Ti substituting for In in delafossite CuInO2 (space group R-3m) (1 in 7) was studied in DFT-PBEsol (remark: doubtful: it includes the strain energy of another functional's geometry), where its energy of substitution equals -2.97 eV.
A neutral Sb vacancy (V_Sb) (next to 2 Ga and 2 In) in orthorhombic As1 Ga3 In1 Sb3 (space group No. 38) (32-atom supercell, elemental reference states) was studied in DFT-PBE, where its formation energy E_f equals 1.37 eV.
Within rSCAN, a Bi-for-Mo substitution (Bi_Mo) in a sheet of Mo1 Nb1 S4 (in-plane strain ε_xx = ε_yy = -1%, 25% Bi) is found to have a near-Fermi-level density of states (DOS, window half-width ≈ 0.4 eV) of 0.312 states/eV per atom.
InAlSb2 (space group Cm) was studied in PET-OMat-S+D3(BJ) (machine-learned potential), where its V/N equals 32.0 Å^3/atom.
Within PW91, delafossite CuRhO2(10-10) surface (4.5 Å thick) is found to have a WF of 5.74 eV.
Within r2SCAN+D3(BJ), 3R-MoS2 (space group No. 160) is found to have a lattice parameter a of 3.171 Å, a c lattice constant of 18.40 Å, a mass per unit volume of 4.975 g cm⁻³, a nearest-neighbor distance averaged over all atoms of 2.400 Å and an average interlayer spacing of 6.134 Å. In the lab, MoS2 (R3m) shows a = 3.16, c = 18.33 Å (3R) and a density of 5.0098 g/cm³ (3R, single crystal).
Within DFT (LDA), hexagonal Na1 P1 Sn1 (space group No. 186) is found to have a lattice parameter a of 3.835 Å, a c lattice constant of 11.38 Å, a mass per unit volume of 3.955 g cm⁻³, a nearest-neighbor distance averaged over all atoms of 2.685 Å and a shortest interatomic distance of 2.577 Å. In experiments on Na1 P1 Sn1 (P63mc), a = 3.882, c = 11.68 Å (298 K, powder XRD).
Within DFT (LDA), rhombohedral Ca1 Cl2 (space group No. 166) (remark: doubtful: it includes the strain energy of another functional's geometry) is found to have a formation energy from the elements of -2.60 eV/atom. In experiments on Ca1 Cl2 (hydrophilite, Pnnm), the formation enthalpy is -795.8 kJ/mol (298.15 K).
monoclinic ordered Sc0.8In0.2N(1 0 0) surface (space group No. 12) (18.4 Å thick) was studied in DFT-PBE (remark: doubtful: it includes the strain energy of another functional's geometry), where its surface energy γ equals 3.28 J/m^2.
ZrGeO4 (space group P21/c) was studied in DFT-PBEsol, where its V/N equals 10.2 Å^3/atom. Experiment gives ZrGeO4 (I41/a) a volume of 10.41 Å³/atom (diffraction).
Within DFT-PBE, a Se-for-I substitution (Se_I) (next to 2 Cd) in orthorhombic Br2 Cd1 I2 Mg1 (space group No. 25) (substitution level 1/8) is found to have a net spin magnetisation per cell of 1 μB and a largest on-site spin moment of 0.347 μB.
A two-dimensional structure of orthorhombic Sb2 Se3 (space group No. 62) (1 monolayer) was studied in RPBE+D3, where its effective mass of electrons equals 0.14 mₑ.
Within rigid-ion Morse (force field), monoclinic ordered Mg0.6Zn0.4O(1 0 0) surface (space group No. 12) (8.7 Å thick) is found to have a surface energy γ of 2.78 J/m^2.
rhombohedral Al1 As3 Ga3 Sb1 (space group No. 160) was studied in PET-OMat-S (machine-learned potential), where its v_L (polycrystal) equals 4.657 km/s, its polycrystalline transverse sound velocity equals 2.741 km/s and its Debye temperature from elastic constants equals 308.2 K.
Within DFT (LDA), a sheet of WVS4 (space group Pmmn) (1 layer) is found to have a WF of 5.93 eV.
Within MACE-MPA-0+D3(BJ) (machine-learned potential), rhombohedral Br2 Ni1 (space group No. 166) is found to have a V/N of 23.0 Å^3/atom. As measured, Br2 Ni1 (R-3m) has a volume of 24.21 Å³/atom (diffraction).
An Al-for-Zn substitution (Al_Zn) in LiNbO3-type ZnTiO3 (space group No. 161) (doped with 12.5% aluminum) was studied in mBJ, where its net spin magnetisation per cell equals 1 μB and its largest on-site spin moment equals 0.496 μB.
Within PET-OMat-S+D3(BJ) (machine-learned potential), monoclinic Ag1 Br4 Ga1 (space group No. 12) is found to have a bulk modulus K of 21 GPa.
Within DFT-PBEsol, 4H-ZnS(11-20) surface (space group No. 186) (5.7 Å thick) is found to have a nearest-neighbor distance averaged over all atoms of 2.262 Å, an extent of the slab's atomic coordinates along the surface normal of 4.061 Å and a shortest interatomic distance of 2.234 Å.
Within PET-OMat-S (machine-learned potential), CdHgZn2S4 (space group P3m1) is found to have a bulk modulus K of 58 GPa.
A Mg-for-Fe substitution (Mg_Fe) in rhombohedral Al1 Fe1 La2 O6 (space group No. 148) (substitution level 1/4) was studied in PW91 (remark: doubtful: it includes the strain energy of another functional's geometry), where its energy of substitution equals -3.27 eV.
Within DFT-PBEsol, a Fe-for-Si substitution (Fe_Si) (site 1 of 2) in monoclinic Hf1 O4 Si1 (space group No. 4) (substitution level 1/4) is found to have a lattice parameter a of 8.221 Å, a b-axis length of 8.117 Å, a c lattice constant of 7.768 Å, an average distance from the dopant site to its 4 nearest neighbors of 1.764 Å and a lattice volume change on a per-atom basis of 3.744 %.
Within r2SCAN+rVV10, trigonal ordered PtS0.5Te1.5 (space group No. 156) (remark: doubtful: it includes the strain energy of another functional's geometry) is found to have a formation energy from the elements of -0.39 eV/atom.
HfZrCSi (space group Pmc21) was studied in r2SCAN+D3(BJ) (remark: doubtful: it includes the strain energy of another functional's geometry), where its formation energy from the elements equals -0.51 eV/atom.